Calculated properties

With TASK, we obtain for ordered Rb$_{0.5}$K$_{0.5}$ZnP (space group P-3m1, #164) a hole effective mass (harmonic mean over directions) of 0.252 m_0.
With GGA-PBEsol, we obtain for Pd3 Se4 V1 (space group P-43m, #215) (on the lattice of VNi3Se4) an average DOS within approximately ±0.2 eV of the Fermi level of 0.934 states/eV per atom.
With PET-MAD-S 1.6+D3(BJ) (machine-learned potential), we obtain for Mg2 Pb1 Se4 Zn1 (space group I-42m, #121) an enthalpy of formation of -1.00 eV/atom.
Calculations on Al2 Au1 Cu1 Se4 (space group I-4, #82) with r²SCAN yield an atomic volume of 22.9 A^3/atom.
With DD-r2SCANH, we obtain for Sc2S2Te (space group Immm) a theoretical energy gap of 1.74 eV.
Calculations on Ba1 O3 Pd1 (space group P6$_{3}$mc, #186) with GGA-PBEsol yield an enthalpy of formation of -1.56 eV/atom.
Calculations on InAl4Sb5 (space group Imm2) with r²SCAN yield an atomic volume of 30.5 A^3/atom.
With GGA-PBEsol, we obtain for O6 Si2 Sn1 (space group Ima2, #46) an atomic volume of 15.1 A^3/atom.
Calculations on Al1 Pd2 Ta1 (space group P4/mmm, #123) with HISS+SOC yield a theoretical energy gap of 0.00 eV.
With GGA-PBEsol, we obtain for Ir1 Rh1 W2 (space group I4/mmm, #139) a Debye temperature derived from elastic moduli of 431.2 K.
Calculations on Ni3 W1 (space group Pm-3m, #221) with revTPSS (remark: doubtful: it includes the strain energy of another functional's geometry) yield an enthalpy of formation of 0.13 eV/atom.
With MACE-MPA-0+D3(BJ) (machine-learned potential), we obtain for ordered Mg$_{0.4}$Zn$_{0.6}$S$_{0.2}$Te$_{0.8}$ (space group R3m, #160) (+1.5% biaxial strain in the (11-20) plane) an elastic strain energy of 3.326 meV atom⁻¹ and an average in-plane stress (σ$_{xx}$ + σ$_{yy}$)/2 (tensile > 0) of 1.258 GPa.
With evGW@r2SCAN, we obtain for Be2 Cd1 S1 Se2 (space group Cmc2$_{1}$, #36) (on the lattice of Be2ZnSSe2) a theoretical energy gap of 4.57 eV.
Calculations on L12 MnPt$_{3}$ (-1% biaxial strain in the (111) plane) with GGA-PBEsol yield a net magnetization of 1.04 μB/atom. When unstrained MnPt3 (Pm-3m) is measured, the saturation moment per atom is 1.01 μB.
Calculations on S1 Se1 Si1 (space group I2$_{1}$2$_{1}$2$_{1}$, #24) with PET-OMAD-S (machine-learned potential) yield an atomic volume of 23.6 A^3/atom.
With PET-OMat-S (machine-learned potential), we obtain for Pt1 Sc3 Zn2 (space group P-3m1, #164) an atomic volume of 18.4 A^3/atom.
Calculations on Ga1 Sc3 Se1 Te5 (space group Pm, #6) with rVV10 yield an enthalpy of formation of -0.99 eV/atom.
With HSE, we obtain for Au3 K1 Na2 P2 (space group R-3m, #166) (+1.5% shear strain between [1-100] and [0001]) a wavenumber of the lowest-lying optical phonon at the Brillouin zone centre (negative if imaginary) of 31.76 1/cm.
With HSE, we obtain for ordered Mg$_{0.6}$Zn$_{0.2}$Cd$_{0.2}$ (space group Imm2, #44) (at 1.5 GPa) an average DOS within approximately ±0.2 eV of the Fermi level of 0.257 states/eV per atom.
Calculations on CsSrCl3 (space group P4/mbm) with GGA-PBEsol yield an average ε$_{∞}$ of 2.684, a static refractive index n(0) averaged over directions of 1.638 and a birefringence (n$_{e}$ − n$_{o}$) of 0.018.
Calculations on F6 Pb1 W1 (space group Fm-3m, #225) with r²SCAN yield an enthalpy of formation of -2.41 eV/atom.
With SevenNet-l3i5 (machine-learned potential), we obtain for Ge6 S1 Se2 Te3 (space group C2, #5) (remark: without LO-TO splitting) a highest-frequency Γ mode without LO–TO splitting of 243 1/cm.
With HSE, we obtain for SnO2 (space group Pbca) (+1.5% biaxial strain in the (001) plane) a cell length a of 5.147 Å, a lattice constant b of 10.13 Å, a cell parameter along the c axis of 5.070 Å, a ρ$_{calc}$ of 7.570 g/cm³, a mean NN distance of 2.060 Å and a minimum distance from O to its nearest neighbors of 2.056 Å. In the lab, unstrained SnO2 (tetragonal, hexagonal or orthorhombic) shows a density of 6.95 g/cm³.
Calculations on B2 Ti2 V1 (space group P4/mbm, #127) with GGA-PBEsol yield an average DOS within approximately ±0.2 eV of the Fermi level of 0.915 states/eV per atom, a VRH shear modulus G of 157.4 GPa, a Young's modulus E in the Hill approximation of 379.8 GPa, a single-crystal elastic constant C11 of 425.4 GPa, a single-crystal elastic constant C12 of 116.0 GPa and a single-crystal elastic constant C13 of 123.2 GPa.